| Crystal | Space group | System | Method | Remark | Result | experimental value |
|---|---|---|---|---|---|---|
| Ta2SnSe6 | C2/m | - | PBE+D3(BJ) | - | lattice constant a 12.06 Å; lattice constant b 3.326 Å; lattice constant c 10.74 Å; density 7.731 g/cm³; mean distance to the nearest neighbour 2.636 Å; β of the conventional cell 108.0 ° | - |
| CsO3Cl | R3m | - | PBE | - | mean electronic relative permittivity 2.376; long-wavelength refractive index (mean over directions) 1.541; birefringence (extraordinary less ordinary index) -0.112 | refractive index = 1.587 (powder, at 589 nm, in the basal plane, grain immersion in white light) |
| Si2GeSn(11-20) | P3m1 | H-capped slab of thickness 6.1 Å | PBE | - | calculated smallest direct gap 2.193 eV | - |
| Ti3NbAl2C2(11-20) | P3m1 | 4.6 Å thin film | SevenNet-l3i5 (machine-learned potential) | - | surface energy 2.31 J/m2 | - |
| WMoN(110) | P2/m | 7.4 Å thin film | PBE | - | work function 4.04 eV | - |
| Al2PAs | P-4m2 | - | LDA | - | calculated band gap 1.47 eV | - |
| ZrO2 | P42/nmc | (100) surface, 12.7 Å film | HSE06 | - | calculated band gap 4.89 eV | bulk ZrO2 (tetragonal, P42/nmc): band gap = 5.8 eV |
| TaSi4C5 | P3m1 | P(C) defect (site 3 of 5), site fraction 1/20 | r2SCAN | - | substitution energy 0.07 eV | - |
| AgMnPO4 | P-1 | - | r2SCAN | - | largest spin moment on one atom 4.563 μB | - |
| TiIr2NbO8 | Cmmm | F(O) defect (next to 2 Ir and 1 Ti), site fraction 1/16 | PBE | - | density of states within about 0.4 eV of the Fermi level 0.296 states/eV per atom | - |
| caesium magnesium chloride(10-10) | P6_3/mmc | 18.7 Å thin film | PBEsol | - | surface energy 0.11 J/m2 | - |
| moly disulfide | - | Fe(Mo) defect in a sheet, site fraction 1/12 | PBE | doubtful: it includes the strain energy of another functional's geometry | substitution energy 3.22 eV | - |
| Mg3HgSTe3 | P3m1 | - | PBEsol | - | calculated smallest direct gap 0.592 eV | - |
| TaMoSe3Te | P3m1 | neutral O(i) defect, supercell size: 24 atoms | rVV10 | doubtful: the average over energy may be far from the value at the Fermi level itself, and can even change the other way | density of states within about 0.4 eV of the Fermi level 0.435 states/eV per atom | - |
| scandium oxysulphide | P6_3/mmc | neutral V(Sc) defect, supercell size: 30 atoms | PBE | doubtful | net spin moment of the cell 0.930 μB | - |
| K2Pb2Si2O7 | P-3 | (10-10) surface, 14.9 Å film | HSE06+D3(BJ) | - | ionization energy 5.54 eV | - |
| GeSiO4(001) | P2_1 | 14.3 Å thin film | optB88-vdW | - | calculated smallest direct gap 2.596 eV | - |
| alpha-GeTe | R3m | Al substituting for Ge, 1 in 16 | PBEsol | - | lattice constant a 4.144 Å; lattice constant c 10.39 Å; mean distance from the doped site to its 3 nearest neighbours 2.825 Å; change in volume per atom -0.964 % | - |
| rubidium aluminate | Pna2_1 | - | PBE | - | lattice constant a 5.689 Å; lattice constant b 7.957 Å; lattice constant c 5.704 Å; density 3.716 g/cm³; mean distance to the nearest neighbour 2.067 Å; shortest distance between two atoms 1.773 Å | - |
| stishovite (silicon(IV) oxide) | - | (100) facet, 6.4 Å thin film | PBE0@PBE | - | calculated band gap 7.23 eV | bulk SiO2 (P42/mnm): optical gap = 8.75 eV (single crystal, 290 K, optical absorption threshold) |
| yttrium hexaboride | Pm-3m | neutral C(i) defect, Y-rich limit, 28-atom supercell | PBEsol | doubtful: it includes the strain energy of another functional's geometry | defect formation energy 3.18 eV | - |
| TeSe | C2 | - | MACE-MPA-0+D3(BJ) (machine-learned potential) | doubtful: it relaxed to a cell whose proportions differ from the given one's by over 8% | volume 27.5 Å³/atom | - |
| Sr2HfZrS2O4 | I4/m | - | LDA | - | volume 16.3 Å³/atom | - |
| Cd4SnSiO8 | F-43m | - | SevenNet-l3i5 (machine-learned potential) | - | bulk modulus 132 GPa | - |
| Mg2GeSiO6 | Cc | - | PBEsol | - | mean distance from Ge to its 4 nearest neighbours 1.754 Å | - |
| InAlAsP | P3m1 | - | r2SCAN | - | volume 24.2 Å³/atom | - |
| Hf3Ti | Imm2 | - | PBEsol | - | volume 20.4 Å³/atom | - |
| Mg4SnSiO8 | F-43m | P(O) defect (next to 1 Si), doped with 6.25% phosphorus | PBE | - | net spin moment of the cell 1 μB; largest spin moment on one atom 0.344 μB | - |
| zinc-blende SiGe(110) | - | H-capped slab of thickness 4.0 Å | PBE | - | distance between the film's outermost nuclei other than H 1.919 Å; shortest distance between two atoms other than H 2.398 Å | - |
| cadmium dichloride | R-3m | nanosheet, 1L nanosheet | GLLB-SC | - | calculated smallest direct gap 6.666 eV | bulk CdCl2 (R-3m): band gap = 6.4 eV (single crystal, near-normal-incidence reflectance) |
| RhCo | R-3m | - | AM05 | - | density of states within about 0.2 eV of the Fermi level 1.534 states/eV per atom; mean Fermi velocity 3.405 10⁵ m/s; spin polarisation near the Fermi level -25.76 %; largest spin moment on one atom 1.830 μB | - |
| Fe2CoAu(110) | Pmmm | 6.5 Å thin film | PBE | - | net moment 1.89 μB/atom | - |